{"compound": "tetragonal PdNi3 (110)", "space_group": "No. 123", "system": "7.3 Å thick film", "method": "PBEsol", "density of states within about 0.2 eV of the Fermi energy [states/eV per atom]": 1.740, "spin polarization near the Fermi level [%]": -77.56, "largest on-site spin moment [μB]": 0.770}
{"compound": "orthorhombic GeSSe", "space_group": "No. 25", "system": "2D slab, 3 layers thick", "method": "MS1", "remark": "doubtful", "electron affinity (EA) [eV]": 3.87}
{"compound": "monoclinic SrBiO2Cl", "space_group": "No. 11", "method": "r²SCAN", "computed lowest direct band-gap energy E_dir [eV]": 4.380, "experiment": "SrBiO2Cl (Cmcm): band gap 3.5 eV (powder)"}
{"compound": "CdIn2GeAs4", "space_group": "I-42m", "system": "(100) surface, 9.0 Å film", "method": "r²SCAN", "avg. NN distance r_NN [Å]": 2.605, "film thickness measured between the outermost atomic centers [Å]": 8.942, "minimum distance between any two atoms [Å]": 2.479}
{"compound": "Sc3Al3WO12", "space_group": "R3", "method": "r²SCAN", "lattice parameter a [Å]": 9.094, "c lattice constant [Å]": 8.333}
{"compound": "hexagonal HfNiP (11-20)", "space_group": "No. 194", "system": "5.5 Å thick film", "method": "PBEsol", "density of states within about 0.2 eV of the Fermi energy [states/eV per atom]": 0.737}
{"compound": "cubic CuAgB2C8N8", "space_group": "No. 216", "method": "HSE06", "ρ [g/cc]": 1.881, "avg. NN distance r_NN [Å]": 1.292, "lattice parameter a [Å]": 11.23, "average bond length from Cu to its 4 closest atoms [Å]": 2.096, "average bond length from Ag to its 4 closest atoms [Å]": 2.159}
{"compound": "orthorhombic Mg2InSbN4", "space_group": "No. 31", "method": "HISS", "computed widest band gap in the vicinity of the Fermi level [eV]": 3.159, "computed E_gap (HOMO-LUMO) [eV]": 3.159}